HSE06 run on Zn4TaPN6 (space group Cm), on the lattice of Zn4AsPN6 finished: softest optical mode frequency at q = 0 (negative if unstable) = 113.8 cm-1
LDA run on orthorhombic La4Se3O4 (space group Amm2, No. 38) finished: mean atomic volume = 20.2 Å3/atom [observed: volume = 21.02 Å³/atom (298 K, diffraction)]